{"formula": "6H-SiC", "sg": "P63mc", "case": "started as P63mc", "xc": "DFT-PBEsol", "volume per atom [A^3/atom]": 10.3, "experiment": "volume = 10.36 Å³/atom (6-layer polytype, diffraction)"}
{"formula": "rhombohedral MgBi2Te4", "sg": "R-3m", "xc": "r²SCAN+rVV10", "volume per atom [A^3/atom]": 32.6}
{"formula": "monoclinic Sr3WO6", "sg": "C2/m", "case": "biaxial ε∥ = +2%, (010) plane", "xc": "DFT-PBEsol", "volume per atom [A^3/atom]": 15.1}
{"formula": "orthorhombic Pb2SiO4", "sg": "Pnma", "xc": "DFT-PBEsol", "volume per atom [A^3/atom]": 15.0, "experiment": "Pb2SiO4 (C2): volume = 16.01 Å³/atom (diffraction)"}
{"formula": "YAgPb", "sg": "P63/mmc", "xc": "DFT-HSE06", "volume per atom [A^3/atom]": 24.8}
{"formula": "tetragonal Pb4HgSeTe4", "sg": "I4mm", "xc": "DFT (LDA)", "volume per atom [A^3/atom]": 30.0}
{"formula": "cubic Cs2RbAsF6", "sg": "Fm-3m", "case": "biaxial ε∥ = +1.2%, (110) plane", "xc": "DFT-PBEsol", "volume per atom [A^3/atom]": 21.0}
{"formula": "arsenopyrite-type IrN2", "case": "biaxial ε∥ = -1.5%, (100) plane", "xc": "PET-MAD-S 1.6 (machine-learned potential)", "volume per atom [A^3/atom]": 9.0}
{"formula": "trigonal Cu2FeAlO4", "sg": "P-31m", "xc": "DFT-r2SCAN", "volume per atom [A^3/atom]": 10.6}
{"formula": "orthorhombic Zr2Ti2Hg", "sg": "Cmmm", "xc": "PET-OMat-S (machine-learned potential)", "volume per atom [A^3/atom]": 20.4}
{"formula": "Y2NiGe3", "sg": "P6/mmm", "case": "+1.5% biaxial strain in the (11-20) plane", "xc": "DFT-r2SCAN", "volume per atom [A^3/atom]": 20.0}
{"formula": "Au2B2S2TeSe", "sg": "C2", "xc": "SCAN+rVV10", "volume per atom [A^3/atom]": 18.5}